NaMg2V3O10 (P-1): theory against experiment

Volume. Experiment gives 12.58 Å³/atom (293 K, diffraction). Calculations give 12.53 Å³/atom with r2SCAN.